{"compound": "Ti₂MoCN₂", "space_group": "I4/mmm", "method": "GGA-PBEsol", "mean density of states in a window of roughly ±0.2 eV centred on EF [states/eV per atom]": 0.430, "Hill shear modulus [GPa]": 186.3, "VRH-averaged elastic modulus E [GPa]": 466.8, "second-order elastic constant C11 [GPa]": 580.3, "second-order elastic constant C12 [GPa]": 267.1, "second-order elastic constant C13 [GPa]": 129.2}
{"compound": "SiO₂", "space_group": "C2", "method": "SevenNet-0+D3(BJ) (machine-learned potential)", "remark": "without LO-TO splitting", "highest Γ-point phonon frequency [cm⁻¹]": 1169, "measured": "SiO2 (rutile (stishovite), P42/mnm): highest zone-centre phonon = 967 cm⁻¹ (Raman scattering)"}
{"compound": "La₂PTe", "space_group": "R3̄m", "system": "cell parameters taken from La₂AsTe", "method": "HSE06 hybrid DFT", "calculated VBM–CBM gap [eV]": 0.00}
{"compound": "Mg₂Cd₃S₃Se₂", "space_group": "R3m", "system": "biaxial ε∥ = -1.5%, (0001) plane", "method": "r2SCAN meta-GGA", "V/N [Å^3/atom]": 25.2}
{"compound": "HfVAl₆", "space_group": "P4/mmm", "method": "r²SCAN+SOC", "E_f [eV/atom]": -0.37}
{"compound": "AgNi₂Ga", "space_group": "P4/mmm", "method": "HSE06 hybrid DFT", "remark": "without LO-TO splitting", "highest Γ-point phonon frequency [cm⁻¹]": 250}
{"compound": "In₇AlN₄P₄", "space_group": "P3m1", "method": "M08-HX", "calculated direct gap Eg,dir [eV]": 1.454}
{"compound": "LaCuSb", "space_group": "I4₁md", "system": "cell parameters taken from LaPtSb", "method": "HISS", "calculated VBM–CBM gap [eV]": 0.00}
{"compound": "PbSe₂", "space_group": "Pa3̄", "system": "biaxial ε∥ = +2.4%, (111) plane", "method": "r2SCAN meta-GGA", "lowest ω_opt(Γ) (< 0 if imaginary) [cm⁻¹]": 10.76}
{"compound": "MgHf₂Ti", "space_group": "P4/mmm", "method": "HSE06 hybrid DFT", "lowest ω_opt(Γ) (< 0 if imaginary) [cm⁻¹]": 79.75}
{"compound": "MoPd₃", "space_group": "P6₃/mmc", "method": "PET-OMat-S (machine-learned potential)", "V/N [Å^3/atom]": 15.1}
{"compound": "Y₂Se₃", "space_group": "C2/m", "method": "GGA-PBEsol", "V/N [Å^3/atom]": 27.8}